Simulation summary

r2SCAN+rVV10 predicts that 1T-SnSe2 (P-3m1) has an average volume per atom of 26.3 Å3/atom. As measured, it has a volume of 25.64 Å³/atom (diffraction). DFT (PBEsol) gives orthorhombic Hf2Al3 (Fdd2) an average volume per atom of 17.8 Å3/atom. DFT (PBE) predicts that SnPb3Te4 (Pm-3m) has an average volume per atom of 34.8 Å3/atom. DFT (PBE) predicts that triclinic Ir4Pd2ZnCuB4 (P1) has an average volume per atom of 12.4 Å3/atom. PBE+D3(BJ) predicts that monoclinic Sb2Ga2Se4TeS (Pm) has an average volume per atom of 24.1 Å3/atom. PET-MAD-S 1.6 (machine-learned potential) predicts that tetragonal Zr2Ag (I4/mmm) has an average volume per atom of 21.4 Å3/atom. In experiments on Zr2Ag (I4/mmm), the volume is 21.08 Å³/atom (diffraction). DFT (PBE) predicts that rhombohedral Mg2AlIn3S8 (R-3m) has an average volume per atom of 22.1 Å3/atom. DFT (PBEsol) gives sulvanite-type Cu3NbS4 an average volume per atom of 20.0 Å3/atom. When it is measured, the volume is 20.80 Å³/atom (294 K, diffraction). DFT (PBE) predicts that monoclinic Co6Pd (C2/m) has an average volume per atom of 11.7 Å3/atom. optB86b-vdW gives Hf4C3N (Pm-3m) an average volume per atom of 12.2 Å3/atom. DFT (PBEsol) gives orthorhombic Mn2CoAuAl4 (Pmmm) an average volume per atom of 13.1 Å3/atom. DFT (PBEsol) gives MgAs2O6 (C2/m) an average volume per atom of 12.4 Å3/atom. PET-OMat-S (machine-learned potential) predicts that rhombohedral PbSi3GeC5 (R3m) has an average volume per atom of 12.3 Å3/atom. r2SCAN+D3(BJ) gives monoclinic La2AlGaO6 (C2/m) an average volume per atom of 11.2 Å3/atom. r2SCAN+D3(BJ)-ATM gives Hg3S2Se (Cm) an average volume per atom of 26.8 Å3/atom. DFT (PBEsol) gives trigonal GeMg2Se3 (P-3m1) an average volume per atom of 21.6 Å3/atom. MACE-MPA-0 (machine-learned potential) gives AlIn4Ga3N8 (P-4) an average volume per atom of 13.5 Å3/atom. DFT (PBE) predicts that hexagonal IrAg (P-6m2) has an average volume per atom of 15.9 Å3/atom. DFT (PBE) gives orthorhombic TiSe (Pnma) an average volume per atom of 17.7 Å3/atom. Experimentally, it has a volume of 17.56 Å³/atom (diffraction). PET-OMat-S+D3(BJ) (machine-learned potential) predicts that Sc3InN4 (P21/m) has an average volume per atom of 11.6 Å3/atom. PET-MAD-S 1.6 (machine-learned potential) predicts that tetragonal ordered GaP0.5Sb0.5 (P-4m2) has an average volume per atom of 24.3 Å3/atom. PET-MAD-S 1.6 (machine-learned potential) gives hexagonal Ca3Ag3P2As (P-62m) an average volume per atom of 20.4 Å3/atom. MACE-MPA-0 (machine-learned potential) predicts that trigonal TaSiC2 (P3m1) has an average volume per atom of 12.6 Å3/atom. DFT (r2SCAN) predicts that Ba-I has an average volume per atom of 65.1 Å3/atom. As measured, it has a volume of 62.50 Å³/atom (5 K, diffraction).